Computed values

Y3NiAl3Ge2 (P31m), gallium atom occupying a germanium lattice site, site fraction 1/6 | DFT-r2SCAN | cell length a 6.931 angstrom | unit cell dimension c 4.173 angstrom | ⟨dNN⟩ (dopant site, 9-fold coordination) 2.886 angstrom | ΔV_atom/V_atom 0.112 %
Zr2V3Al (R-3m), Si substituting for Al, 1 in 4 | DFT-r2SCAN | cell length a 5.081 angstrom | unit cell dimension c 13.45 angstrom | ⟨dNN⟩ (dopant site, 12-fold coordination) 2.796 angstrom | ΔV_atom/V_atom -1.063 %
Pt4In (I4/m) | DFT-r2SCAN | cell length a 6.302 angstrom | unit cell dimension c 4.055 angstrom | crystallographic density Dx 18.46 g/cm^3 | mean nearest-neighbour distance 2.780 angstrom | shortest interatomic distance d_min 2.770 angstrom
zinc-blende BP (F-43m), copper atom occupying a boron lattice site, Cu doping level: 6.25% | DFT-r2SCAN | cell length a 4.571 angstrom | ⟨dNN⟩ (dopant site, 4-fold coordination) 2.150 angstrom | ΔV_atom/V_atom 2.636 %
CrAlF6 (P-31c), Zn substituting for Al, 1 in 6 | DFT-r2SCAN | cell length a 4.749 angstrom | unit cell dimension c 8.768 angstrom | ⟨dNN⟩ (dopant site, 6-fold coordination) 1.985 angstrom | ΔV_atom/V_atom 1.461 %
Ca3La5 (P4/mmm) | DFT-r2SCAN | cell length a 3.796 angstrom | unit cell dimension c 21.92 angstrom
ZrGe3 (Cmcm) | DFT-r2SCAN | cell length a 3.871 angstrom | lattice constant b 19.79 angstrom | unit cell dimension c 3.832 angstrom | crystallographic density Dx 6.996 g/cm^3 | mean nearest-neighbour distance 2.588 angstrom | shortest interatomic distance d_min 2.467 angstrom
ordered Cd0.4Zn0.6Se (I-4m2), copper atom occupying a zinc lattice site (site 1 of 2), site fraction 1/9 | DFT-r2SCAN | cell length a 4.121 angstrom | unit cell dimension c 29.28 angstrom | ⟨dNN⟩ (dopant site, 4-fold coordination) 2.421 angstrom | ΔV_atom/V_atom -0.712 %
CaC2-III (C2/m), Ge substituting for C (4-fold site), 1 in 48 | DFT-HSE06 | cell length a 7.262 angstrom | lattice constant b 3.845 angstrom | unit cell dimension c 7.415 angstrom | mean shortest interatomic distance from the doping site 1.734 angstrom | ΔV_atom/V_atom 1.364 %
ScNbAs (Fmmm) | DFT-r2SCAN | cell length a 5.501 angstrom | lattice constant b 5.502 angstrom | unit cell dimension c 14.62 angstrom | crystallographic density Dx 6.389 g/cm^3 | mean nearest-neighbour distance 2.762 angstrom | mean As–neighbor distance (9 nearest neighbors) 2.794 angstrom
Y3GeC (Cmcm) | DFT-r2SCAN | cell length a 3.757 angstrom | lattice constant b 12.44 angstrom | unit cell dimension c 9.524 angstrom
InBiSe2 (R3m) | DFT-HSE06 | cell length a 4.184 angstrom | unit cell dimension c 23.85 angstrom | crystallographic density Dx 6.635 g/cm^3 | mean nearest-neighbour distance 2.963 angstrom | shortest interatomic distance d_min 2.883 angstrom
HgZnSTe (P2), Sb substituting for Te (next to 1 Hg and 3 Zn), 1 in 6 | r²SCAN+D3(BJ) | cell length a 7.327 angstrom | lattice constant b 4.210 angstrom | unit cell dimension c 9.462 angstrom | ⟨dNN⟩ (dopant site, 4-fold coordination) 2.660 angstrom | ΔV_atom/V_atom -0.019 %
Ti4CrCN4 (R3m) | DFT-r2SCAN | cell length a 3.001 angstrom | unit cell dimension c 36.53 angstrom
B-Nb2O5 | DFT-r2SCAN | cell length a 12.80 angstrom | lattice constant b 4.892 angstrom | unit cell dimension c 5.575 angstrom [expt.: a = 12.73 Å (crystal structure determination, on the paper's own axes)]
LiScI4 (C2/m) | HSE06+D3 | cell length a 15.74 angstrom | lattice constant b 4.166 angstrom | unit cell dimension c 7.237 angstrom | crystallographic density Dx 4.395 g/cm^3 | mean nearest-neighbour distance 2.876 angstrom | conventional unit cell angle β 117.0 °